Computed values

Formula & Symmetry & Case & Functional & Remark & Result & experiment \\
\hline
Ta2MoOs & Fm-3m & +3% biaxial strain in the (001) plane & SevenNet-l3i5 (machine-learned potential) & - & softest optical mode frequency at q = 0 (negative if unstable) 95.86 1/cm & - \\
SrBiO$_2$I & Cmcm, no. 63 & - & PET-OMAD-S (machine-learned potential) & without LO-TO splitting & maximum zone-center phonon frequency (no LO-TO splitting) 508 1/cm & - \\
FeCoPdMn & Pmmm, no. 47 & - & revPBE & - & net magnetic moment μ 1.6 Bohr magnetons per atom & - \\
W$_2$Ag & Fmmm, no. 69 & [100] axis strained uniaxially by -1.5% & PBE+SOC & - & theoretical energy gap 0.0 eV & - \\
MoS2 & - & sheet, -1.2% biaxial strain in its plane & LDA & - & conduction-band effective mass 0.68 m0 & - \\
ZnPtO3 & Cmcm & at 6 GPa & RPBE & - & conduction-band effective mass 1.01 m0 & - \\
NaSb & P21/c & -3% uniaxial strain along [100] & PBE & - & volume 30 Å³ per atom & unstrained NaSb (P21/c): volume 29.80 Å³/atom (diffraction) \\
ordered HgSe$_{0.5}$Te$_{0.5}$ & P3m1, no. 156 & - & PET-OMat-S (machine-learned potential) & - & volume 34 Å³ per atom & - \\